At the SevenNet-l3i5 (machine-learned potential) level, LaIr2Ga2 intermetallic (space group I4/mmm) shows a V/N of 19.3 Å³/atom.
At the HSE06 hybrid DFT level, Mg5BeNiSe8 (space group Immm) shows a V/N of 20.3 Å³/atom.
According to r2SCAN meta-GGA, Li2MgS4Si (space group I-42m) has an energy at which optical absorption first reaches 10 per micrometre of 4.721 eV, a R(589 nm) of 13.43 %, a refractive index at a wavelength of 589 nm of 2.157, an extinction coefficient k at 589 nm of 0.000, a refractive index at a wavelength of 193 nm of 2.578 and an extinction coefficient k at 193 nm of 1.284.
At the DFT (PBEsol) level, Sc4PdPt2Ga intermetallic (space group R-3m) (uniaxially strained by +1.5% along [0001]) shows an electronic DOS in a window of about ±0.2 eV centered on the Fermi energy of 0.612 states/eV per atom, a strain energy E_s of 1.772 meV per atom and a uniaxial stress (+ tensile, − compressive) of 2.164 GPa.
At the TM level, C10H8I2N2Pt (space group C2/c) shows a theoretical lowest direct bandgap of 1.715 eV.
At the DFT-LDA level, O6P2PtSr (space group R-3m) shows a V/N of 12.1 Å³/atom.
At the r2SCAN meta-GGA level, the lutetium silver sulfide LuAgS2 (space group I4_1md) shows a lowest optical-branch frequency at the BZ center (negative for an imaginary mode) of 14.71 cm^-1.
According to rev-vdW-DF2, Se (space group R-3) (at 1.5 GPa) has a V/N of 24.2 Å³/atom. As measured, Se (R-3) at ambient pressure has a volume of 27.51 Å³/atom (diffraction).
At the SevenNet-0+D3(BJ) (machine-learned potential) level, C6H6AlIO2 (space group P-1) (at 2 GPa) shows a V/N of 10.3 Å³/atom.
According to HSE06+D3, C18H10Br2N2 (space group P2_1/c) has a theoretical lowest direct bandgap of 3.024 eV and a hole eff. mass (directional harmonic avg.) of 2.751 m_e.
At the r2SCAN meta-GGA level, C14H10N4O4 (space group P-1) (uniaxially strained by -1.6% along [100]) shows a m_e* of 3.49 m_e.
According to HSE06 hybrid DFT, La2Cu2AlGa5 intermetallic (space group Amm2) (uniaxially strained by +1.2% along [001]) has a theoretical electronic band gap of 0.00 eV.
According to r2SCAN meta-GGA, Cs3H2F (space group I4/mmm) has a V/N of 30.1 Å³/atom.
According to DFT (PBEsol), the sodium chromium bromide Na3CrBr6 (space group P-31c) (remark: without LO-TO splitting) has an ω_max(Γ) of 278 cm^-1.
According to PET-OMAD-S (machine-learned potential), AsBeCs4P (space group R3m) has a V/N of 39.8 Å³/atom.
According to r2SCAN meta-GGA, the calcium lanthanum palladium arsenide CaLaPd2As2 (space group P-3m1) (biaxial ε_∥ = -2.25%, (0001) plane) has a lattice constant a of 4.216 Å, a length of lattice vector c of 8.303 Å, a D_calc of 7.038 g cm⁻³, a ⟨d_NN⟩ of 2.680 Å, a shortest Ca–X distance (X in the first shell) of 3.149 Å and a distance from Ca to its farthest first-shell neighbor of 3.208 Å.